- orthorhombic CaZnO2 (space group Pnma): r2SCAN volume 12.0 Å³ per atom
- monoclinic La3Y5Bi4As2Te2 (space group Cm): r2SCAN volume 31.2 Å³ per atom
- tetragonal Pt2NiAg (space group P4/mmm): PBEsol volume 14.3 Å³ per atom
- tetragonal Co3Pt4Ni (space group I4/mmm): r2SCAN volume 13.3 Å³ per atom
- monoclinic MnFePt2Ni8 (space group C2/m): r²SCAN+rVV10 volume 11.7 Å³ per atom
- Zr2AuHg (space group Fmmm): PET-OMAD-S (machine-learned potential) volume 19.7 Å³ per atom
- hexagonal NaLiO2 (space group P6_3/mmc): r2SCAN volume 10.0 Å³ per atom
- rhombohedral Ag3Cu2Al2 (space group R3m): EAM (force field) volume 15.6 Å³ per atom
- lithium niobate-type MgTiO3: SevenNet-0+D3(BJ) (machine-learned potential) volume 10.3 Å³ per atom; vs experiment: MgTiO3 (R-3): volume 10.25 Å³/atom (diffraction)
- trigonal TiPd7Cu4 (space group P-3m1): r2SCAN volume 13.9 Å³ per atom
- cubic BeHg3Te4 (space group P-43m): SevenNet-0 (machine-learned potential) volume 32.6 Å³ per atom
- tetragonal Ta5Mo4 (space group I4/mmm): r2SCAN volume 16.8 Å³ per atom